Calculated properties

## CuV2S4 [Fd-3m], at 6 GPa
r²SCAN results
density of states within about 0.4 eV of the Fermi level: 0.554 states/eV per atom
spin polarisation near the Fermi level: 84.77 %
largest spin moment on one atom: 1.478 μB

## hexagonal Na3Sb [P63/mmc]
PET-OMAD-S (machine-learned potential) results
volume: 28.9 Å³/atom
measured: volume 29.48 Å³/atom (diffraction)